Computed values

Compound	Symmetry	System	Method	Remark	Result	experiment
Al5PAs2Sb2	Cm	+2.4% uniaxial strain along [001], other dimensions held	r²SCAN	doubtful	effective mass of electrons 0.36 m_0	-
PbZnTe2	P-6m2	-	PBE+D3(BJ)+U	-	effective mass of electrons 0.10 m_0	-
Al2PAs	No. 115	-	GFN1-xTB (tight binding)	-	ΔE vs. R3m order -2.414 meV per atom	-
TaMo2	No. 139	-	GGA-PBE	-	lowest q = 0 optical phonon frequency ν_opt (minus sign if imaginary) 161.9 cm^-1	-
KYS2	R-3m	+1.5% uniaxial strain along [11-20]	r²SCAN	-	direction-averaged hole mass mh (harmonic mean) 0.623 m_0; energy difference ΔE with respect to the unstrained lattice 1.424 meV per atom; longitudinal stress in uniaxial tension (+) or compression (−) 1.213 GPa	-
HfNbO4	No. 59	at p = 8 GPa	GGA-PBEsol	doubtful	electronic density of states near the Fermi level (within about 0.4 eV) 0.522 states/eV per atom	-
VMoO5	No. 107	-	r²SCAN	-	theoretical density 3.290 g cm⁻³; mean NN distance 1.809 Å; lattice parameter a 5.073 Å; unit cell dimension c 8.898 Å; average distance from the V site to its 5 nearest neighbors 1.815 Å	-
Fe5Ni	No. 166	+1.6% biaxial (11-20) strain at constant perpendicular cell length	MACE-MPA-0 (machine-learned potential)	-	energy difference ΔE with respect to the unstrained lattice 3.538 meV per atom; mean in-plane stress (negative in compression) 2.579 GPa	-
xenotime YPO4	No. 141	-	LDA	-	average volume per atom 11.5 Å³/atom	volume = 11.94 Å³/atom (diffraction)
CuIn2GeO6	No. 187	-	LDA	doubtful	electronic density of states near the Fermi level (within about 0.2 eV) 0.140 states/eV per atom; spin polarisation near the Fermi level 24.11 %	-
ScInAl2N4	No. 6	-	GGA-PBE	-	formation energy per atom -1.03 eV/atom	-
BaSrHf2O6	No. 123	at p = 6 GPa	r²SCAN	-	effective mass of electrons 0.47 m_0	-
CdGePSb	No. 160	-	RPBE	-	formation energy per atom 0.18 eV/atom	-
ferroelectric LiNbO3	-	-	GLLB-SC	doubtful	effective mass of electrons 1.33 m_0	-
NbMo3Se8	No. 25	uniaxial [001] strain of -1.5%	GFN1-xTB (tight binding)	doubtful: it relaxed to a cell whose proportions differ from the given one's by over 8%	electronic density of states near the Fermi level (within about 0.4 eV) 0.319 states/eV per atom; energy difference ΔE with respect to the unstrained lattice 1.644 meV per atom; longitudinal stress in uniaxial tension (+) or compression (−) -1.861 GPa	-
Cu3Al	No. 164	at p = 2 GPa	LDA	-	electronic density of states near the Fermi level (within about 0.2 eV) 0.278 states/eV per atom; mean magnitude of the group velocity on the Fermi surface 7.692 10⁵ m/s	-